First-principles data

| Compound | Space group | Method | Remark | Result | lab value |
|---|---|---|---|---|---|
| Pd2Si | P-62m | revPBE+D3 | - | unit-cell edge length a 6.450 angstrom; lattice parameter c 3.396 angstrom | a = 6.5 Å (Fe2P type) |
| cerium tritelluride | Cmcm, #63 | BLYP | it relaxed far from the starting structure | net magnetization 0.2 Bohr magnetons per atom | - |
| SnGeS3 | P21/c | r²SCAN+D4 | - | unit-cell edge length a 7.329 angstrom; cell parameter along the b axis 10.592 angstrom; lattice parameter c 6.826 angstrom; unit cell parameter beta 106.09 deg | b = 10.22, c = 6.873 Å (on the paper's own axes) |
| RbSc(SeO3)2 | P6_3mc, #186 | HSE06+D3 | - | atomic volume 16 Å3/atom | volume = 16.57 Å³/atom (298 K, diffraction) |
| Fe2MnGa | Fm-3m, #225 | vdW-DF3-opt2 | - | atomic volume 11 Å3/atom | - |
| YbB6 | Pm-3m | r²SCAN-L | - | net magnetization 0.0 Bohr magnetons per atom | - |
| K2EuGeSe5 | P2_1/c, #14 | r²SCAN+D4 | - | atomic volume 29 Å3/atom | volume = 29.22 Å³/atom (167 K, diffraction) |
| cotunnite-type lead dibromide | Pnma, #62 | r²SCAN+D4 | - | unit-cell edge length a 8.069 angstrom; cell parameter along the b axis 4.732 angstrom; lattice parameter c 9.670 angstrom | a = 8.068, b = 4.767, c = 9.466 Å (on the paper's own axes) |
| cotunnite-type barium dihydride | - | PBE0 | - | theoretical direct band gap 5.16 eV | - |
| c-Zr3N4 | I-43d | GGA-PBE | - | unit-cell edge length a 6.783 angstrom | a = 6.74 Å (powder) |
| MgTe2O5 | Pbcn, #60 | r²SCAN | - | theoretical band-gap energy 2.7 eV | - |
| chalcopyrite manganese germanium phosphide | - | PBE0 | - | unit-cell edge length a 5.642 angstrom; lattice parameter c 10.601 angstrom | - |
| spinel ZnCr2Se4 | - | BEEF-vdW | - | net magnetization 0.9 Bohr magnetons per atom | saturation moment per atom = 0.8571 μB (spinel, 2 K, magnetisation) |
| Heusler Mn2VAl | Fm-3m, #225 | BLYP | - | ΔEf -0.3 eV atom⁻¹ | - |
| Ba3Tb2P4S16 | Pbcn, #60 | r²SCAN+D3 | - | unit-cell edge length a 19.108 angstrom; cell parameter along the b axis 10.254 angstrom; lattice parameter c 12.616 angstrom | a = 19.113, b = 10.261, c = 12.616 Å (293 K, diffraction, on the paper's own axes) |
| tetragonal zircon BiVO4 | I41/amd | SCAN | - | atomic volume 14 Å3/atom | volume = 14.63 Å³/atom (diffraction) |